[HISS] tetragonal Cu1 N2 S2 Sc3 (P-4m2, No. 115): volume = 17 Å3/atom
[DFT-r2SCAN] orthorhombic Si6 V2 W1 (C222, No. 21): unit-cell edge length a = 4.580 Å, b-axis lattice constant = 7.906 Å, length of lattice vector c = 6.368 Å, crystallographic density Dx = 6.542 g/cm³, avg. NN distance rNN = 2.475 Å
[DFT-PBEsol] BaZrN2 (P4/nmm), at 16 GPa (remark: doubtful): static dielectric constant ε0 = 28
[SevenNet-l3i5 (machine-learned potential)] orthorhombic scandium sesquiselenide (Pnma, No. 62): lowest zone-centre optic mode frequency (negative when imaginary) = 43.94 1/cm
[DFT-PBEsol] CrIr2Zn (Cmmm): average DOS within approximately ±0.4 eV of the Fermi level = 0.725 states/eV per atom, maximum zone-centre vibrational frequency of the computational cell = 293.8 1/cm
[optB86b-vdW] tetragonal Nb2 Sc1 Si1 (P4/mmm, No. 123): calculated band gap = 0.0 eV
[DFT-HSE06] monoclinic silicon(IV) oxide (C2, No. 5), -2.4% biaxial strain in the (010) plane (remark: without LO-TO splitting): top zone-centre optical mode = 1241 1/cm [observed: unstrained SiO2 (P42/mnm): highest zone-centre phonon = 966.2 cm⁻¹ (Raman)]
[TASK] Ba2AuP (R3m) (remark: doubtful): hole effective mass mh* harmonically averaged over directions = 4.184 m_0
[DFT-r2SCAN] monoclinic ordered Al0.5Ga0.5SbO4 (P2, No. 3), +1% biaxial strain in the (001) plane, other dimensions held: static dielectric constant ε0 = 12
[DFT-PBEsol] chalcopyrite ZnSiSb2, +0.5% biaxial strain in the (100) plane: strain energy = 0.366 meV atom⁻¹, avg. in-plane stress (+ = tension) = 0.431 GPa
[DFT-HSE06] monoclinic Au1 Ba1 Na1 Se1 Te1 (P2, No. 3), -0.8% uniaxial strain along [010]: calculated minimum direct band gap = 3.097 eV
[r2SCAN-L] A15 Mo3Sn (Pm-3n): formation energy per atom = 0.1 eV atom⁻¹
[GFN1-xTB (tight binding)] trigonal As1 B3 N2 (P3m1, No. 156): lowest zone-centre optic mode frequency (negative when imaginary) = 183.1 1/cm
[HSE12s] cubic Mo2 Ru1 (Fd-3m, No. 227): volume = 15 Å3/atom
[DFT (LDA)] MgZn3S4 (P-43m): formation energy per atom = -1.0 eV atom⁻¹
[optPBE-vdW] orthorhombic Pd1 V1 (Pmma, No. 51), +1.5% uniaxial strain along [100], other dimensions held: average DOS within approximately ±0.2 eV of the Fermi level = 1.373 states/eV per atom, mean Fermi speed = 2.556 10⁵ m/s, strain energy = 3.247 meV atom⁻¹, uniaxial stress σ (positive in tension) = 4.621 GPa